Simulation summary

With MACE-MPA-0 (machine-learned potential), we obtain for In$_2$Ga$_2$SeTe$_3$ in Pmm2, #25 (remark: without LO-TO splitting) a highest zone-center phonon of 119 cm-1.
Calculations on In$_2$GaAlS$_6$ in R3, #146 with SevenNet-l3i5 (machine-learned potential) (remark: without LO-TO splitting) yield a highest zone-center phonon of 341 cm-1.
Calculations on CoPdSi$_2$ in Pmc2$_1$, #26 with PET-OMat-S (machine-learned potential) (remark: without LO-TO splitting) yield a highest zone-center phonon of 405 cm-1.
Experimentally, unstrained SiC (3-layer polytype, F-43m) has a highest zone-centre phonon of 795 cm⁻¹ (Raman). With GGA-PBEsol, we obtain for 2H-SiC (under +1.5% shear between [1-100] and [0001]) (remark: without LO-TO splitting) a highest zone-center phonon of 826 cm-1.
With PET-OMat-S (machine-learned potential), we obtain for LaFeAl2O6 in Fm-3m (remark: not the ground state; without LO-TO splitting) a highest zone-center phonon of 792 cm-1.
With GGA-PBEsol, we obtain for PbSi$_3$C$_4$ in P3m1, #156 (remark: without LO-TO splitting) a highest zone-center phonon of 904 cm-1.
With PET-MAD-S 1.6 (machine-learned potential), we obtain for Hg$_2$AsF in R3m, #160 (remark: without LO-TO splitting) a highest zone-center phonon of 213 cm-1.
Calculations on ZrTaAl$_2$ in P3m1, #156 with PET-MAD-S 1.6 (machine-learned potential) (remark: without LO-TO splitting) yield a highest zone-center phonon of 380 cm-1.
In experiments on unstrained GaN (P63mc), the highest zone-centre phonon is 692 cm⁻¹ (300 K, inelastic x-ray scattering). With r²SCAN, we obtain for GaN (under biaxial strain of -2% in the (0001) plane) (remark: without LO-TO splitting) a highest zone-center phonon of 715 cm-1.
Calculations on ordered AlAs$_{0.75}$Sb$_{0.25}$ in Pmm2, #25 with GGA-PBE (remark: without LO-TO splitting) yield a highest zone-center phonon of 365 cm-1.
With SCAN, we obtain for BeS in F-43m, #216 (lattice fixed to that of BeSe) (remark: without LO-TO splitting) a highest zone-center phonon of 443 cm-1.
Calculations on GeCO$_4$ in F-43m, #216 with r²SCAN (remark: without LO-TO splitting) yield a highest zone-center phonon of 1268 cm-1.
Calculations on In$_2$Os$_2$O$_7$ in Fd-3m, #227 with SevenNet-0 (machine-learned potential) (remark: without LO-TO splitting) yield a highest zone-center phonon of 634 cm-1.
With GGA-PBE, we obtain for hexagonal La2O2S in P-3m1 (-0.75% biaxial strain in the (0001) plane) (remark: without LO-TO splitting) a highest zone-center phonon of 389 cm-1.
Calculations on CrB in Cmcm, #63 (+2% [010] uniaxial strain) with GGA-PBEsol (remark: without LO-TO splitting) yield a highest zone-center phonon of 842 cm-1.
Calculations on LaAu in Cmcm (+1% biaxial strain in the (001) plane, other dimensions held) with r²SCAN (remark: without LO-TO splitting) yield a highest zone-center phonon of 117 cm-1.
Calculations on Pb$_2$ZrTiO$_6$ in Pmm2, #25 with GGA-PBEsol (remark: without LO-TO splitting) yield a highest zone-center phonon of 714 cm-1.
With PET-MAD-S 1.6+D3(BJ) (machine-learned potential), we obtain for LiAsWO$_6$ in Imma, #74 (remark: without LO-TO splitting) a highest zone-center phonon of 959 cm-1.
With PET-MAD-S 1.6 (machine-learned potential), we obtain for S2MoO9 in P4/mmm (remark: without LO-TO splitting) a highest zone-center phonon of 839 cm-1.
Calculations on CdSnO3 in R32 (-3% biaxial strain in the (0001) plane) with r²SCAN (remark: without LO-TO splitting) yield a highest zone-center phonon of 671 cm-1.
As measured, unstrained Mg2TiO4 (alloy, Fd-3m) has a highest zone-centre phonon of 728 cm⁻¹ (Raman spectroscopy). With GGA-PBEsol, we obtain for Mg$_2$TiO$_4$ in P-3m1, #164 (lattice fixed to that of Mg$_2$SiO$_4$) (remark: without LO-TO splitting) a highest zone-center phonon of 821 cm-1.
Calculations on ordered AlP$_{0.25}$As$_{0.75}$ in Pmm2, #25 with GGA-PBEsol (remark: without LO-TO splitting) yield a highest zone-center phonon of 413 cm-1.
Calculations on ordered Sn$_{0.5}$Si$_{0.5}$O$_2$ in F-43m, #216 with GGA-PBE (remark: without LO-TO splitting) yield a highest zone-center phonon of 1061 cm-1.
Calculations on Al$_4$TeSe$_2$S in P3m1, #156 (lattice fixed to that of Ga$_4$TeSe$_2$S) with PBE+D3(BJ) (remark: without LO-TO splitting) yield a highest zone-center phonon of 460 cm-1.
With GGA-PBE, we obtain for ordered KCl$_{0.5}$Br$_{0.5}$ in R-3m, #166 (under biaxial strain of +0.75% in the (0001) plane) (remark: without LO-TO splitting) a highest zone-center phonon of 142 cm-1.
Calculations on GaSc$_3$O$_6$ in R-3, #148 with GGA-PBE (remark: without LO-TO splitting) yield a highest zone-center phonon of 624 cm-1.
With GGA-PBEsol, we obtain for InAl2As3 in I-4m2 (remark: without LO-TO splitting) a highest zone-center phonon of 367 cm-1.
Calculations on AlB2-type WB2 in P6/mmm with GGA-PBEsol (remark: without LO-TO splitting) yield a highest zone-center phonon of 860 cm-1.
With PW91, we obtain for LiInTe$_2$ in P3m1, #156 (+2.25% equibiaxial strain in (0001), other strain components zero) (remark: without LO-TO splitting) a highest zone-center phonon of 304 cm-1.
With PET-OMat-S (machine-learned potential), we obtain for ordered Ga$_{0.625}$In$_{0.375}$N in P3m1, #156 (remark: without LO-TO splitting) a highest zone-center phonon of 675 cm-1.
With DFT-LDA, we obtain for AlB2N3 in P63mc (+1% biaxial strain in the (0001) plane) (remark: without LO-TO splitting) a highest zone-center phonon of 1248 cm-1.
Calculations on MgCd5As4 in P-42m with PET-OMAD-S (machine-learned potential) (remark: without LO-TO splitting) yield a highest zone-center phonon of 241 cm-1.